First-principles data

MnP-type nickel monosilicide, (100) facet, 7.6 Å film / MACE-MPA-0 (machine-learned potential) / E_surf 2.0 J m-2
HfTiNbN3 (I4mm), (110) surface, 6.6 Å film / GGA-PBEsol / density of states N(E) averaged over approximately EF ± 0.2 eV 0.458 states/eV per atom
Co2PtPdSi2 (#115), In_{Pd}, 1 in 4 / GGA-PBE / a-axis length 3.927 Å / cell length c 5.496 Å / average distance from the dopant site to its 10 nearest neighbors 2.701 Å / lattice volume change on a per-atom basis 1.942 %
CsCl-type nickel monoaluminide, (110) facet, 6.1 Å film / GGA-PBE / WF 4.6 eV [measured: work function 4.8 eV (single crystal, (110) face)]
Ir2NiSi6 (#71), (100) facet, 7.8 Å film / RPBE (remark: doubtful: it includes the strain energy of another functional's geometry) / E_surf 1.3 J m-2
HInO2 (#31), (100) facet, 4.9 Å film / AM05 / theoretical Eg (direct) 1.450 eV [measured: HInO2 (Pmn21): optical gap 3.7 eV (at an unstated temperature, by diffuse reflectance, on a powder)]
titanium monosilicide (TiSi) (#65), (100) facet, 5.4 Å film / GGA-PBE / density of states N(E) averaged over approximately EF ± 0.2 eV 0.875 states/eV per atom
HfGeZrTiO8 (#6), N_{O} (next to 1 Hf and 2 Ti), 6.25% N / HSE / theoretical E_LUMO − E_HOMO 2.411 eV / cell spin magnetic moment 1 μ_B / maximum site-projected spin moment 0.570 μ_B